* TaSiC2 in P3m1, N-for-C substitution (N_C) (site 4 of 6), substitution level 1/18: DFT (PBE) unit cell dimension a 3.200 Å, lattice parameter c 16.74 Å, mean distance between the dopant and its 4 nearest neighbours 1.995 Å, relative change in volume per atom -0.576 %
* Zn3S2Se (11-20) surface in P3m1, t_film = 5.8 Å: PBE0@PBE electron affinity 3.05 eV
* HfZrTaSe6, two-dimensional structure: DFT (r2SCAN) density of states N(E) averaged over approximately EF ± 0.4 eV 0.299 states/eV per atom
* In4NAs2Sb in Pmm2: DFT (PBEsol) density of states N(E) averaged over approximately EF ± 0.4 eV 0.179 states/eV per atom
* Ge3Si7C2 in Cm: DFT (r2SCAN) density of states N(E) averaged over approximately EF ± 0.4 eV 0.054 states/eV per atom
* MgZnO2 in R-3m, Ag-for-Zn substitution (Ag_Zn), substitution level 1/7: HSE06+D3(BJ) computed max. energy gap near EF 2.568 eV, computed energy gap between occupied and unoccupied states 0.000 eV, total magnetization of the cell 1 Bohr magnetons, highest spin moment of any atom 0.408 Bohr magnetons [expt.: Mg0.5Zn0.5O (alloy): band gap = 4.5 eV (film, metastable solid solution)]
* Cu2SiO4 in I41/amd: DFT (PBEsol) net spin moment 0.27 μB per atom
* HfZrS4 in C2/m, Bi substituting for Zr, 25% Bi: rev-vdW-DF2 (remark: doubtful) total magnetization of the cell 0.273 Bohr magnetons, highest spin moment of any atom 0.025 Bohr magnetons
* α-GeSe in Pnma, sheet, 2 layers: HSE06@PBE computed direct band gap 1.512 eV [expt.: GeSe (Pnma): smallest direct gap = 1.52 eV (nanostructure, 4 layers, diffuse reflectance)]
* SbVSe4 in P2/m: PBE+D3(BJ) net spin moment 0.10 μB per atom
* Cs2CuNbSe4 in Fddd: MACE-MPA-0 (machine-learned potential) volume per atom 36.1 Å³/atom [expt.: volume = 33.39 Å³/atom (293 K, diffraction)]
* Zr2TaNb2N5 in Imm2: DFT (r2SCAN) formation energy per atom -1.46 eV per atom